When monoclinic InNbO<sub>4</sub> (P2/c) is calculated with GGA-PBE, the distance from oxygen to the closest atom in its first coordination shell is 1.895 angstrom and the longest O bond length in the first coordination shell is 2.168 angstrom. When monoclinic PbGeSi<sub>2</sub>O<sub>8</sub> (C2/m) is calculated with SevenNet-0 (machine-learned potential), the modulus of rigidity (Hill average) is 99.24 GPa, the aggregate Young's modulus Y (VRH) is 260.0 GPa, the VRH Poisson's ratio is 0.310, the longitudinal sound speed in the polycrystalline material is 7.473 km s⁻¹, the transverse sound velocity v<sub>t</sub> of the polycrystalline aggregate is 3.920 km s⁻¹ and the θ<sub>D</sub> from the mean sound velocity is 607.1 K. When fluorite-type CoSi2 (Fm-3m) is calculated with DFT-LDA, the lowest Γ-point phonon frequency excluding acoustic modes (imaginary reported as negative) is 345.2 cm-1. When FeSi (Pm-3m) is calculated with LAK, the modulus of rigidity (Hill average) is 123.8 GPa, the aggregate Young's modulus Y (VRH) is 321.4 GPa, the ΔE relative to P213 is 15.62 meV per atom, the VRH Poisson's ratio is 0.297, the longitudinal sound speed in the polycrystalline material is 7.981 km s⁻¹ and the transverse sound velocity v<sub>t</sub> of the polycrystalline aggregate is 4.286 km s⁻¹. As measured, FeSi (P213) has a shear modulus of 116.5 GPa (ultrasonic interferometry with synchrotron X-rays) and a Young's modulus of 312 GPa (polycrystal, 273 K, flexural resonance). When trigonal ScGaAl<sub>2</sub>N<sub>4</sub> (P3m1) is calculated with PW91, the theoretical energy band gap is 2.8 eV. When GeSiP2 (Cm) is calculated with GGA-PBEsol, the density of electronic states g(E) within roughly 0.2 eV on either side of the Fermi level is 0.194 states/eV per atom and the avg. Fermi velocity v<sub>F</sub> is 13.11 10⁵ m/s. We ran GGA-PBEsol on cubic PdGe (F-43m) and found that its density of electronic states g(E) within roughly 0.2 eV on either side of the Fermi level is 0.474 states/eV per atom and its avg. Fermi velocity v<sub>F</sub> is 9.038 10⁵ m/s. We ran HSE on monoclinic GaInN<sub>2</sub> (C2/m) (constrained to the ScInN<sub>2</sub> lattice) and found that its theoretical lowest direct bandgap is 1.146 eV. In the lab, In0.5Ga0.5N (alloy, wurtzite, P63mc) shows a band gap of 1.75 eV (film, 295 K, optical absorption). When a two-dimensional structure of GeSb<sub>2</sub>Se<sub>4</sub> is calculated with HSE, the theoretical energy band gap is 0.4 eV. When tetragonal NaGa<sub>4</sub> (I4/mmm) (ε<sub>biax</sub> = -3.6% in the (001) plane, all other strains zero) is calculated with GGA-PBE, the theoretical energy band gap is 0.0 eV. We ran r²SCAN on monoclinic Nb<sub>3</sub>W<sub>3</sub>C<sub>2</sub>N<sub>4</sub> (Cm) (+1.5% isotropic strain within the (001) plane) and found that its atomic volume is 11 A^3/atom. When tetragonal RhCo<sub>3</sub>Ni<sub>4</sub>Al<sub>8</sub> (P4/mmm) (ε_[001] = +1.2%, uniaxial) is calculated with PET-OMAD-S (machine-learned potential), the energy difference ΔE with respect to the unstrained lattice is 0.227 meV per atom and the uniaxial stress (tension positive) is 0.570 GPa.